Pr3Si2S8I (C2/c): theory against experiment

Volume
- calculated, r2SCAN+rVV10: 24.09 Å³/atom
- calculated, r²SCAN: 24.54 Å³/atom
- lab: 23.64 Å³/atom (diffraction)

Density
- calculated, r2SCAN+rVV10: 4.24 g/cm³
- calculated, r²SCAN: 4.17 g/cm³
- lab: 4.326 g/cm³ (monoclinic, single crystal, calculated from X-ray cell)